| Formula | Symmetry | System | Functional | Remark | Result | expt. |
|---|---|---|---|---|---|---|
| defect chalcopyrite CdAl2Te4 | - | - | GGA-PBE | - | cell length a 6.288 angstrom; lattice constant c 11.95 angstrom | a = 6.011, c = 12.21 Å (defect chalcopyrite (uncertain), 298 K) |
| cadmium diiodide | R3m, No. 160 | free-standing 2D crystal, 1 monolayer | PBE+D3(BJ) | - | cleavage energy Ecl 0.2 J m⁻² | - |
| ThWB4 | Cmmm, No. 65 | (010) surface, d_slab = 4.8 Å | r2SCAN+SOC | doubtful: it includes the strain energy of another functional's geometry | surface energy σ 2.5 J m⁻² | - |
| YTaC2 | R-3m, No. 166 | substitutional Nb on the Ta site, substituted fraction x = 1/7 | DFT-LDA | - | electronic DOS in a window of about ±0.4 eV centered on the Fermi energy 0.184 states/eV per atom | - |
| Hf2ZrS6 | C2/m, No. 12 | - | GLLB-SC | doubtful | electron effective mass 0.66 m₀ | - |
| carbon dioxide | P3_121, No. 152 | (0001) surface, d_slab = 6.1 Å | GGA-PBEsol | - | average distance from each atom to its closest neighbor 1.316 angstrom; geometric slab thickness excluding atomic radii 6.070 angstrom; minimum atomic pair distance r_min 1.184 angstrom | - |
| β-Sn3N4 | P63/m | (0001) surface, 8.7 Å film | PBE+D3 | doubtful: it includes the strain energy of another functional's geometry | surface energy σ 1.7 J m⁻² | - |
| Mo5As4 | I4/m, No. 87 | neutral vacant Mo site (12-fold site), supercell of 27 atoms | SCAN | - | electronic DOS in a window of about ±0.4 eV centered on the Fermi energy 0.531 states/eV per atom | - |
| lithium aluminum tetrafluoride | - | slab cut parallel to the (110) plane, thickness ≈ 9 Å, Br substituted for the outermost F | GGA-PBEsol | - | average distance from each atom to its closest neighbor 1.790 angstrom; distance between the outermost atomic planes 9.918 angstrom; substituent–host NN distance in the slab 2.267 angstrom | - |
| ThGeTe | I4/mmm, No. 139 | substitutional Sn on the Ge site, doped with 10% tin | r²SCAN | doubtful | electronic DOS in a window of about ±0.4 eV centered on the Fermi energy 0.204 states/eV per atom | - |
| cinnabar cadmium(II) telluride | - | (10-10) surface, d_slab = 13.1 Å | PBE+D3(BJ) | doubtful: it includes the strain energy of another functional's geometry | surface energy σ 0.6 J m⁻² | - |
| beta-gallia | - | (100) surface, d_slab = 5.9 Å | DFT-LDA | - | ionization potential (IP) 7.3 eV | - |
| ordered Ga0.25Al0.75 | - | slab cut parallel to the (100) plane, ~13 Å slab cut parallel to the {211} planes of the cubic parent structure | vdW-DF-cx | - | electronic DOS in a window of about ±0.2 eV centered on the Fermi energy 0.416 states/eV per atom | - |
| WSiC2 | P3m1 | Ga substituting for Si (site 2 of 2), 1 in 8 | GGA-PBEsol | doubtful: it includes the strain energy of another functional's geometry | energy of substitution 1.6 eV | - |
| lithium nitride hydride | C2/c, No. 15 | substitutional O on the N site, substituted fraction x = 1/4 | r²SCAN | - | cell length a 6.860 angstrom; length of lattice vector b 9.795 angstrom; lattice constant c 4.832 angstrom; average distance from the dopant site to its 8 nearest neighbors 2.054 angstrom; per-atom volume change ΔV/V0 -0.538 % | - |
| aluminium antimonide | - | (110) surface, d_slab = 19.8 Å | HSE | - | ionization potential (IP) 5.3 eV | ionisation energy 5.22 eV (single crystal, (110) face, 2e+17 carriers per cm³, 300 K, p-type, photoemission threshold) |
| boron monophosphide | I-4m2, No. 119 | neutral vacant B site, (001)-oriented, in-plane biaxial strain of +1.6%, supercell size 32 atoms | GGA-PBE | doubtful | total magnetization of the cell 0.230 μB; largest atomic spin magnetic moment 0.021 μB | - |
| 3C-SiC | F-43m | (110) surface, 9.3 Å film, hydrogen-capped | GGA-PBE | - | ionization potential (IP) 5.1 eV | - |
| lutetium monosulfide | P6_3/mmc, No. 194 | (10-10) surface, d_slab = 9.4 Å | GGA-PBEsol | - | calculated band-gap energy 0.0 eV | - |
| Ga4Te2SeS | P3m1 | - | MACE-MPA-0+D3(BJ) (machine-learned potential) | - | Voigt–Reuss–Hill shear modulus 18.18 GPa; polycrystalline Young's modulus (Hill) 46.08 GPa; second-order elastic constant C11 73.68 GPa; second-order elastic constant C12 23.59 GPa; second-order elastic constant C13 16.49 GPa; second-order elastic constant C33 46.33 GPa | - |
| Mo2N | R-3m | - | GGA-PBE | - | mean atomic volume 12 A^3/atom | Mo2N (I41/amd): volume 11.76 Å³/atom (diffraction) |
| MoSeTe | P3m1, No. 156 | free-standing 2D crystal, 4-layer | optB88-vdW | doubtful: the smearing may have much effect on the result | ionization potential (IP) 4.3 eV | - |
| CuZr2 | C2/m, No. 12 | - | GGA-PBEsol | - | mean atomic volume 19 A^3/atom | CuZr2 (I4/mmm): volume 19.33 Å³/atom (diffraction) |
| GaBP2 | P3m1, No. 156 | - | GGA-PBE | doubtful | static dielectric constant ε0 11 | - |
| germanium monophosphide | C2/m, No. 12 | free-standing 2D crystal, 2-layer | PBE+D3(BJ) | - | ionization potential (IP) 4.9 eV | - |
| Mo2Co | I4/mcm, No. 140 | (101) surface, d_slab = 9.2 Å | GGA-PBE | - | electronic DOS in a window of about ±0.2 eV centered on the Fermi energy 1.217 states/eV per atom | - |
| ZrTi2N3 | P-3m1, No. 164 | (10-10) surface, d_slab = 5.3 Å | r²SCAN | - | surface energy σ 2.8 J m⁻² | - |
| MgZnH3F | Cm, No. 8 | - | PET-MAD-S 1.6 (machine-learned potential) | - | Voigt–Reuss–Hill shear modulus 30.07 GPa; polycrystalline Young's modulus (Hill) 78.14 GPa; maximum zone-centre phonon frequency ω_max of the modelled cell 1542 cm^-1; Poisson's ratio (Hill) 0.299; longitudinal sound velocity vl (polycrystalline) 5.793 km s⁻¹; transverse sound velocity vt of the polycrystalline aggregate 3.101 km s⁻¹ | - |
| WMoS2Se2 | P3m1, No. 156 | substitutional Br on the S site (next to 3 Mo), substituted fraction x = 1/8 | PBE+D3(BJ) | - | energy of substitution 1.4 eV | - |
| MoSe2 | - | sheet | GGA-PBE | - | calculated widest band gap in the vicinity of the Fermi level 1.584 eV; calculated occupied-unoccupied gap 1.584 eV | - |
| BaLiTeF | P4/nmm | (100) surface, 8.9 Å film | GGA-PBE | - | ionization potential (IP) 3.8 eV | - |
| InGa2Al3As5P | Cm, No. 8 | - | r²SCAN | - | electron effective mass 0.17 m₀ | - |